Computed values

With PBE, we obtain for Ti<sub>3</sub>Ta<sub>2</sub>Al<sub>11</sub> (P4mm, tetragonal) an E<sub>form</sub> of -0.36 eV per atom.
Calculations on manganese (Im-3m, cubic) with PBE (remark: not the ground state) yield a c<sub>12</sub> of 231.2 GPa, a c<sub>44</sub> of 137.9 GPa, a highest spin magnetic moment among all atomic sites of 0.816 μ_B and a VRH Poisson's ratio of 0.394. Experiment gives Mn (I-43m) an ordered moment of 1.9 μB (for Mn). Experiment gives Mn (α, complex cubic, I-43m) a Poisson's ratio of 0.24.
Calculations on CuAu-I Ga<sub>0.5</sub>Al<sub>0.5</sub>As (uniaxial [100] strain of +3%) with LDA yield a lattice parameter c of 5.530 angstrom, a D<sub>calc</sub> of 4.552 g/cc, an avg. NN distance r<sub>NN</sub> of 2.434 angstrom, a minimum first-shell coordination distance d<sub>min</sub> of As of 2.434 angstrom, a longest As bond length in the first coordination shell of 2.457 angstrom and a mean ε<sub>trans</sub> of -0.739 %.
With LDA, we obtain for YTiGe (P4/nmm) (+2.4% biaxial strain in the (001) plane) a density of states N(E) averaged over approximately E<sub>F</sub> ± 0.2 eV of 1.101 states/eV per atom.
With r²SCAN, we obtain for Ta2NbV3N6 (P-6) (+3% biaxial strain in the (0001) plane, other dimensions held) an energy relative to the unstrained structure of 40.83 meV atom⁻¹ and a mean in-plane stress (negative in compression) of 19.90 GPa.
With PET-OMat-S (machine-learned potential), we obtain for ZrGa<sub>12</sub> (Fm-3m, cubic) a lowest ω<sub>opt</sub>(Γ) (< 0 if imaginary) of -83.27 cm⁻¹.
Calculations on Hf3Si3N8 (R3) (+1.12% shear strain between [0001] and [1-100]) with PBEsol yield an avg. NN distance r<sub>NN</sub> of 1.803 angstrom, a minimum first-shell coordination distance d<sub>min</sub> of Hf of 1.964 angstrom and a longest Hf bond length in the first coordination shell of 2.201 angstrom.
Calculations on rutile SnO2 (P42/mnm) with r²SCAN yield a theoretical energy band gap of 1.77 eV. As measured, SnO2 (P42/mnm) has a band gap of 3.5 eV (n-type electrode).
Calculations on TaGe2 (I4/mmm) (+2% uniaxial strain along [100]) with PET-OMat-S (machine-learned potential) yield an energy relative to the unstrained structure of 2.331 meV atom⁻¹ and a σ<sub>uniaxial</sub> (tensile > 0) of 2.254 GPa.
Calculations on a two-dimensional crystal of bismuth telluride (uniaxial ε = +2% along the shortest lattice translation) with PW91 yield a theoretical minimum vertical band gap of 1.154 eV.
With PBE+U, we obtain for In<sub>2</sub>Mn<sub>2</sub>Ga<sub>2</sub>O<sub>9</sub> (Pbam, orthorhombic) a mean atomic volume of 12.1 A^3/atom.
Calculations on WReSSe3 (P3m1) with PBE+D3(BJ) yield a D<sub>calc</sub> of 9.271 g/cc, an avg. NN distance r<sub>NN</sub> of 2.483 angstrom, a lattice parameter a of 3.254 angstrom, a lattice parameter c of 12.48 angstrom and a mean distance d<sub>avg</sub> of the 6 nearest atoms from the W site of 2.533 angstrom.
Calculations on PtCoSi (P63/mmc) with PBEsol yield an E<sub>form</sub> of -0.50 eV per atom.
Calculations on ordered Sn<sub>0.2</sub>Si<sub>0.8</sub>C (P3m1, trigonal) (under biaxial strain of +1% in the (11-20) plane) with SCAN yield a theoretical minimum vertical band gap of 2.512 eV.
With PBE, we obtain for Zr<sub>3</sub>CN<sub>2</sub> (C2/m, monoclinic) a minimum first-shell coordination distance d<sub>min</sub> of Zr of 2.286 angstrom and a longest Zr bond length in the first coordination shell of 2.347 angstrom.
With optB88-vdW, we obtain for L12 NbRu3 (Pm-3m) (at 7.5 GPa) a K<sub>0</sub> of 302 GPa.
With rVV10, we obtain for tungsten dioxide (R3m, rhombohedral) a D<sub>calc</sub> of 10.21 g/cc, an avg. NN distance r<sub>NN</sub> of 2.066 angstrom, a lattice parameter a of 2.859 angstrom, a lattice parameter c of 14.88 angstrom and a mean distance d<sub>avg</sub> of the 3 nearest atoms from the O site of 2.066 angstrom. Measurements on WO2 (δ, P21/c) find a density of 10.82 g/cm³ (theoretical (X-ray) density).
Calculations on Ba<sub>2</sub>SnTiO<sub>6</sub> (P4/mmm, tetragonal) (uniaxial [100] strain of +0.5%) with rigid-ion Morse (force field) yield a mean atomic volume of 13.5 A^3/atom.
With PBEsol, we obtain for BC8 germanium (P = 1 GPa) a lowest ω<sub>opt</sub>(Γ) (< 0 if imaginary) of 70.61 cm⁻¹.
With r²SCAN, we obtain for 6H-SiC (P63mc) (started as P63mc (form 2)) a theoretical energy band gap of 2.42 eV. When it is measured, the band gap is 3.03 eV (6H, 300 K).
Calculations on HfTe2 (P-3m1) with PBE+D3(BJ) yield a mean atomic volume of 28.4 A^3/atom.
With SCAN, we obtain for manganese telluride (Fm-3m, cubic) (remark: not the ground state) a total magnetic moment per atom of 2.46 μ_B/atom.
Calculations on orthorhombic palladium monosilicide (P = 1.5 GPa) with WC yield a density of states N(E) averaged over approximately E<sub>F</sub> ± 0.2 eV of 0.236 states/eV per atom.
With PBE, we obtain for a two-dimensional crystal of MoReSe<sub>4</sub> (+1.6% in-plane uniaxial strain perpendicular to the shortest lattice vector, other dimensions fixed) a density of states N(E) averaged over approximately E<sub>F</sub> ± 0.2 eV of 0.492 states/eV per atom, an energy relative to the unstrained structure of 1.813 meV atom⁻¹ and a σ<sub>2D</sub> (uniaxial, tensile positive) of 1.291 N/m.
With PBEsol, we obtain for InGa<sub>2</sub>PBi<sub>2</sub> (I-4m2, tetragonal) (under biaxial strain of -1.5% in the (001) plane) (remark: doubtful: the average over energy may be far from the value at the Fermi level itself, and can even change the other way) a density of states N(E) averaged over approximately E<sub>F</sub> ± 0.2 eV of 0.170 states/eV per atom.
With PBE, we obtain for NbP (I41md) a mean atomic volume of 16.0 A^3/atom.
With PBEsol, we obtain for CoNiSn<sub>8</sub> (C222, orthorhombic) a theoretical energy band gap of 0.00 eV.
With AM05, we obtain for Co2NiFe (I4/mmm) a theoretical energy band gap of 0.00 eV.
Calculations on titanium carbide (P6<sub>3</sub>mc, hexagonal) with PBEsol yield an E<sub>form</sub> of -0.49 eV per atom. As measured, TiC (B1, Fm-3m) has a formation enthalpy of -179.6 kJ/mol (298 K).
With r²SCAN, we obtain for Ru<sub>3</sub>Ge<sub>2</sub> (P-6m2, hexagonal) an E<sub>form</sub> of 0.09 eV per atom.
Calculations on C15 LuFe<sub>2</sub> ((001)-layered antiferromagnetic order) with PBE yield a mean atomic volume of 14.9 A^3/atom.
With PBEsol, we obtain for MoRu<sub>2</sub>Al (Fm-3m, cubic) a c<sub>44</sub> of 119.3 GPa, a VRH Poisson's ratio of 0.339, a polycrystalline longitudinal sound velocity of 6.370 km s⁻¹, a transverse elastic wave velocity in the polycrystal of 3.147 km s⁻¹ and a Debye temperature from elastic wave velocities of 437.6 K.